{"compound": "Hf2 Se3 Te1", "space_group": "Cm, monoclinic", "system": "neutral Se vacancy defect (VSe) (site 2 of 6), supercell of 36 atoms", "method": "r2SCAN+rVV10", "calculated widest band gap in the vicinity of the Fermi level [eV]": 0.449, "calculated E_LUMO − E_HOMO [eV]": 0.000}
{"compound": "Al1 Ga1 S4 Zn1", "space_group": "I-4, tetragonal", "method": "r2SCAN+D4", "calculated widest band gap in the vicinity of the Fermi level [eV]": 3.560, "calculated E_LUMO − E_HOMO [eV]": 3.560}
{"compound": "Cd4 S5 Te1 Zn2", "space_group": "P3m1, trigonal", "method": "DFT (r2SCAN)", "calculated widest band gap in the vicinity of the Fermi level [eV]": 0.712, "calculated E_LUMO − E_HOMO [eV]": 0.712}
{"compound": "ScIn4N5", "space_group": "Cm", "system": "neutral In vacancy (site 4 of 4), 30-atom cell", "method": "hybrid DFT (HSE06)", "calculated widest band gap in the vicinity of the Fermi level [eV]": 0.601, "calculated E_LUMO − E_HOMO [eV]": 0.367, "M_tot per cell [μB]": 3, "maximum spin magnetic moment on a single atom [μB]": 0.750}
{"compound": "Ba1 O12 Sr3 Zr4", "space_group": "Pm, monoclinic", "system": "neutral O vacancy defect (VO) (site 1 of 8), supercell of 40 atoms", "method": "HISS", "calculated widest band gap in the vicinity of the Fermi level [eV]": 4.290, "calculated E_LUMO − E_HOMO [eV]": 1.673}
{"compound": "O8 P2 Sr1 Zr1", "space_group": "P-1, triclinic", "system": "S substitutional on O (SO) (site 7 of 8), site fraction 1/32", "method": "r2SCAN+D3(BJ)-ATM", "calculated widest band gap in the vicinity of the Fermi level [eV]": 3.998, "calculated E_LUMO − E_HOMO [eV]": 3.998}
{"compound": "weberite-type Na₂Te₂O₇", "system": "Ag substitutional on Na (AgNa) (site 1 of 2), site fraction 1/8", "method": "hybrid DFT (HSE06)", "remark": "doubtful", "calculated widest band gap in the vicinity of the Fermi level [eV]": 1.151}
{"compound": "Cu2HgSnS4", "space_group": "I-42m", "system": "Al substituting for Cu, 1 in 8", "lab value": "undoped Cu2HgSnS4 (I-42m): band gap 0.9 eV (powder, diffuse reflectance)", "method": "hybrid DFT (HSE06)", "remark": "doubtful", "calculated widest band gap in the vicinity of the Fermi level [eV]": 0.495}
{"compound": "KAg2SbSe4", "space_group": "I-42m", "method": "DFT-PBEsol", "calculated widest band gap in the vicinity of the Fermi level [eV]": 0.974, "calculated E_LUMO − E_HOMO [eV]": 0.124}
{"compound": "Al3 B2 Ga1 P6", "space_group": "C2, monoclinic", "method": "hybrid DFT (HSE06)", "calculated widest band gap in the vicinity of the Fermi level [eV]": 1.596, "calculated E_LUMO − E_HOMO [eV]": 1.596}
{"compound": "Ba2Zn2AsSbF2", "space_group": "P4mm", "system": "Au substituting for Zn, 1 in 8", "method": "hybrid DFT (HSE06)", "calculated widest band gap in the vicinity of the Fermi level [eV]": 0.373, "calculated E_LUMO − E_HOMO [eV]": 0.000}
{"compound": "strontium orthovanadate", "space_group": "R-3m, rhombohedral", "system": "As substitutional on O (As_O) (2-fold site), site fraction 1/16", "lab value": "undoped Sr3V2O8 (rhombohedral, R-3m): optical gap 3.85 eV (fundamental absorption boundary, optical absorption)", "method": "hybrid DFT (HSE06)", "remark": "doubtful: the cell's symmetry or starting geometry may have kept it from a lower structure", "calculated widest band gap in the vicinity of the Fermi level [eV]": 1.843}
{"compound": "K7TaAs4", "space_group": "Pmn21", "system": "neutral K vacancy (9-fold site), 24-atom cell", "lab value": "undoped K7TaAs4 (Pmn21): band gap 1.8 eV", "method": "HSE12", "remark": "doubtful: the k-mesh, or the interpolation on it, may be too coarse", "calculated widest band gap in the vicinity of the Fermi level [eV]": 1.339}
{"compound": "AlVO4", "space_group": "F-43m", "method": "hybrid DFT (HSE06)", "calculated widest band gap in the vicinity of the Fermi level [eV]": 4.947, "calculated E_LUMO − E_HOMO [eV]": 4.947}
{"compound": "cubic Hf3N4", "space_group": "I-43d", "lab value": "band gap 2.05 eV (soft X-ray absorption and emission spectroscopy)", "method": "hybrid DFT (HSE06)", "calculated widest band gap in the vicinity of the Fermi level [eV]": 1.954, "calculated E_LUMO − E_HOMO [eV]": 1.954}
{"compound": "Al3 Ga3 In1 Sb7", "space_group": "Imm2, orthorhombic", "method": "hybrid DFT (HSE06)", "calculated widest band gap in the vicinity of the Fermi level [eV]": 1.077, "calculated E_LUMO − E_HOMO [eV]": 1.077}
{"compound": "Cs2 Pt3 Se4", "space_group": "Fmmm, orthorhombic", "method": "DFT (r2SCAN)", "calculated widest band gap in the vicinity of the Fermi level [eV]": 1.522, "calculated E_LUMO − E_HOMO [eV]": 1.522}
{"compound": "Hf1 S6 Sn2", "space_group": "P-3m1, trigonal", "system": "neutral interstitial Li atom (Liᵢ), supercell of 36 atoms", "method": "r2SCAN+D3(BJ)", "calculated widest band gap in the vicinity of the Fermi level [eV]": 1.486, "calculated E_LUMO − E_HOMO [eV]": 0.000}
{"compound": "Mg1 Se3 Zn2", "space_group": "I-4m2, tetragonal", "system": "neutral interstitial Cu atom (Cuᵢ), supercell of 30 atoms", "method": "hybrid DFT (HSE06)", "calculated widest band gap in the vicinity of the Fermi level [eV]": 2.324, "calculated E_LUMO − E_HOMO [eV]": 0.000}
{"compound": "Br1 Sb1 Sr2", "space_group": "R-3m, rhombohedral", "system": "Te substitutional on Sb (TeSb), site fraction 1/7", "method": "hybrid DFT (HSE06)", "calculated widest band gap in the vicinity of the Fermi level [eV]": 1.560, "calculated E_LUMO − E_HOMO [eV]": 0.000}
{"compound": "Ac1 I6 Na2 Rb1", "space_group": "R3, rhombohedral", "system": "neutral I vacancy defect (VI) (3-fold site), supercell of 30 atoms", "method": "PBE0", "calculated widest band gap in the vicinity of the Fermi level [eV]": 3.104, "calculated E_LUMO − E_HOMO [eV]": 1.577, "M_tot per cell [μB]": 1, "maximum spin magnetic moment on a single atom [μB]": 0.128}
{"compound": "lithium niobate-type zinc metagermanate", "method": "evGW0@r2SCAN", "calculated widest band gap in the vicinity of the Fermi level [eV]": 4.176, "calculated E_LUMO − E_HOMO [eV]": 4.176}
{"compound": "Ge2 S1 Sn2 Te3", "space_group": "R3m, rhombohedral", "method": "hybrid DFT (HSE06)", "calculated widest band gap in the vicinity of the Fermi level [eV]": 0.601, "calculated E_LUMO − E_HOMO [eV]": 0.601}
{"compound": "WSi2O6", "space_group": "C2/c", "system": "Mo substituting for W, 1 in 4", "method": "B1WC", "calculated widest band gap in the vicinity of the Fermi level [eV]": 1.787, "calculated E_LUMO − E_HOMO [eV]": 1.290}